Simulation summary

When CaMg2H6 (space group P4/mmm) (+2.4% biaxial strain in the (110) plane) is calculated with DFT (LDA) (remark: without LO-TO splitting), the highest phonon wavenumber at q = 0 (without LO–TO splitting) is 1638 cm^-1. When MoSi2-type FeAl2 (space group I4/mmm) is calculated with RPA@r2SCAN, the E_f is -0.32 eV atom⁻¹. In experiments on FeAl2 (P-1), the formation enthalpy is -0.273 eV/atom (298 K). We ran SCAN+rVV10 on zinc-blende CdSe (space group F-43m) (-1.2% biaxial strain in the (110) plane) and found that its average volume per atom is 28.1 Å³ per atom. As measured, unstrained CdSe (P63mc) has a volume of 28.05 Å³/atom (diffraction). When CsSnBr₃ (space group No. 140) is calculated with SCAN+rVV10, the E_f is -1.50 eV atom⁻¹.